We ran r²SCAN on trigonal Ti10Ga6N (space group P-31m) and found that its pressure derivative of the highest mode frequency is 4.5 cm-1/GPa, its −d ln ω_max/d ln V is 1.25, its minimum phonon Gruneisen parameter with a low-frequency cutoff of 50 cm-1 is -0.1 and its B is 133 GPa.
When hexagonal LaAuIn (space group P-62m) is calculated with r²SCAN, the pressure derivative of the highest mode frequency is 3.1 cm-1/GPa, the −d ln ω_max/d ln V is 1.60, the minimum phonon Gruneisen parameter with a low-frequency cutoff of 50 cm-1 is 1.6 and the B is 77 GPa.
When orpiment (As2S3) is calculated with r2SCAN+rVV10, the pressure derivative of the highest mode frequency is -0.5 cm-1/GPa, the −d ln ω_max/d ln V is -0.02, the minimum phonon Gruneisen parameter with a low-frequency cutoff of 50 cm-1 is -0.19 and the B is 15 GPa. When it is measured, the bulk modulus is 13.3 GPa (monoclinic alpha (orpiment), 300 K, high-pressure powder XRD).
We ran r²SCAN on orthorhombic CuMg3O4 (space group Cmmm) and found that its pressure derivative of the highest mode frequency is 3.5 cm-1/GPa, its −d ln ω_max/d ln V is 1.00, its minimum phonon Gruneisen parameter with a low-frequency cutoff of 50 cm-1 is 0.89 and its B is 166 GPa.
When tetragonal Zn2GeSiN4 (space group I-4) is calculated with r²SCAN, the pressure derivative of the highest mode frequency is 4.6 cm-1/GPa, the −d ln ω_max/d ln V is 1.11, the minimum phonon Gruneisen parameter with a low-frequency cutoff of 50 cm-1 is 0.54 and the B is 202 GPa.
When hexagonal LaPd2Al3 (space group P6/mmm) is calculated with r²SCAN, the pressure derivative of the highest mode frequency is 7.0 cm-1/GPa, the −d ln ω_max/d ln V is 1.97, the minimum phonon Gruneisen parameter with a low-frequency cutoff of 50 cm-1 is 0.17 and the B is 112 GPa.
We ran r2SCAN+rVV10 on rhombohedral ordered Ga0.8Al0.2Sb (space group R3m) and found that its pressure derivative of the highest mode frequency is 6.7 cm-1/GPa, its −d ln ω_max/d ln V is 1.14, its minimum phonon Gruneisen parameter with a low-frequency cutoff of 50 cm-1 is 0.9 and its B is 56 GPa.
When hexagonal CaZn2 (space group P6_3/mmc) is calculated with r²SCAN, the pressure derivative of the highest mode frequency is 5.1 cm-1/GPa, the −d ln ω_max/d ln V is 1.31, the minimum phonon Gruneisen parameter with a low-frequency cutoff of 50 cm-1 is 1.27 and the B is 54 GPa.
We ran r2SCAN+rVV10 on tetragonal Cu2CdGeTe4 (space group I-42m) and found that its pressure derivative of the highest mode frequency is 5.9 cm-1/GPa, its −d ln ω_max/d ln V is 1.41, its minimum phonon Gruneisen parameter with a low-frequency cutoff of 50 cm-1 is -0.3 and its B is 54 GPa.
When NaTi2(PO4)3 (space group R-3c) is calculated with r²SCAN, the pressure derivative of the highest mode frequency is 6.5 cm-1/GPa, the −d ln ω_max/d ln V is 0.61, the minimum phonon Gruneisen parameter with a low-frequency cutoff of 50 cm-1 is -21.6 and the B is 114 GPa.
We ran r²SCAN on SrAl2O(BO3)2 (space group R-3c) and found that its pressure derivative of the highest mode frequency is 7.8 cm-1/GPa, its −d ln ω_max/d ln V is 0.62, its minimum phonon Gruneisen parameter with a low-frequency cutoff of 50 cm-1 is -27.4 and its B is 103 GPa.
When trigonal Sr3Ga3Ge2NbO14 (space group P321) is calculated with r²SCAN, the pressure derivative of the highest mode frequency is 4.8 cm-1/GPa, the −d ln ω_max/d ln V is 0.58, the minimum phonon Gruneisen parameter with a low-frequency cutoff of 50 cm-1 is -1.0 and the B is 100 GPa.
When tetragonal YPd2B2C (space group I4/mmm) is calculated with r²SCAN, the pressure derivative of the highest mode frequency is 6.3 cm-1/GPa, the −d ln ω_max/d ln V is 0.85, the minimum phonon Gruneisen parameter with a low-frequency cutoff of 50 cm-1 is 0.85 and the B is 183 GPa.
We ran r²SCAN on tetragonal Zr2Co (space group I4/mcm) and found that its pressure derivative of the highest mode frequency is 3.1 cm-1/GPa, its −d ln ω_max/d ln V is 1.54 and its B is 107 GPa. Experiment gives Zr2Co (I4/mcm) a bulk modulus of 100 GPa (tetragonal CuAl2-type, 303 K, high-pressure synchrotron XRD).
When monoclinic Sr5CaO6 (space group C2/m) is calculated with r²SCAN, the pressure derivative of the highest mode frequency is 5.2 cm-1/GPa, the −d ln ω_max/d ln V is 1.13, the minimum phonon Gruneisen parameter with a low-frequency cutoff of 50 cm-1 is 1.02 and the B is 96 GPa.
We ran r²SCAN on hexagonal CrN (space group P-6m2) and found that its pressure derivative of the highest mode frequency is 4.1 cm-1/GPa, its −d ln ω_max/d ln V is 1.68, its minimum phonon Gruneisen parameter with a low-frequency cutoff of 50 cm-1 is 1.68 and its B is 223 GPa. When CrN (Pnma) is measured, the bulk modulus is 243 GPa (zero-pressure modulus from compression).
We ran r²SCAN on Hf6Ni16Ge7 (space group Fm-3m) and found that its pressure derivative of the highest mode frequency is 3.3 cm-1/GPa, its −d ln ω_max/d ln V is 2.06, its minimum phonon Gruneisen parameter with a low-frequency cutoff of 50 cm-1 is 1.45 and its B is 198 GPa.
When orthorhombic La3NbO7 (space group Cmcm) is calculated with r²SCAN, the pressure derivative of the highest mode frequency is 4.0 cm-1/GPa, the −d ln ω_max/d ln V is 0.61, the minimum phonon Gruneisen parameter with a low-frequency cutoff of 50 cm-1 is -0.1 and the B is 124 GPa.
We ran r2SCAN+rVV10 on hexagonal HfS2 (space group P6_3/mmc) and found that its pressure derivative of the highest mode frequency is 8.0 cm-1/GPa, its −d ln ω_max/d ln V is 0.53, its minimum phonon Gruneisen parameter with a low-frequency cutoff of 50 cm-1 is 0.13 and its B is 22 GPa. When HfS2 (P-3m1) is measured, the bulk modulus is 31.9 GPa.
We ran r²SCAN on L12 NbRh3 and found that its pressure derivative of the highest mode frequency is 2.0 cm-1/GPa, its −d ln ω_max/d ln V is 2.51, its minimum phonon Gruneisen parameter with a low-frequency cutoff of 50 cm-1 is 2.5 and its B is 274 GPa.
When NiCu7 (space group Fm-3m) is calculated with r²SCAN, the pressure derivative of the highest mode frequency is 3.7 cm-1/GPa, the −d ln ω_max/d ln V is 2.36, the minimum phonon Gruneisen parameter with a low-frequency cutoff of 50 cm-1 is 1.5 and the B is 171 GPa.
We ran r²SCAN on β-Ca2SiO4 (space group P2_1/c) and found that its pressure derivative of the highest mode frequency is 5.0 cm-1/GPa, its −d ln ω_max/d ln V is 0.55, its minimum phonon Gruneisen parameter with a low-frequency cutoff of 50 cm-1 is 0.28 and its B is 109 GPa. As measured, it has a bulk modulus of 103 GPa (powder).
We ran r²SCAN on tetragonal MgCdGe2P4 (space group I-4) and found that its pressure derivative of the highest mode frequency is 7.4 cm-1/GPa, its −d ln ω_max/d ln V is 1.40, its minimum phonon Gruneisen parameter with a low-frequency cutoff of 50 cm-1 is -1.0 and its B is 73 GPa.
When Fe6GaSi (space group P4/mmm) is calculated with r²SCAN, the pressure derivative of the highest mode frequency is 3.4 cm-1/GPa, the −d ln ω_max/d ln V is 1.68, the minimum phonon Gruneisen parameter with a low-frequency cutoff of 50 cm-1 is 1.39 and the B is 172 GPa.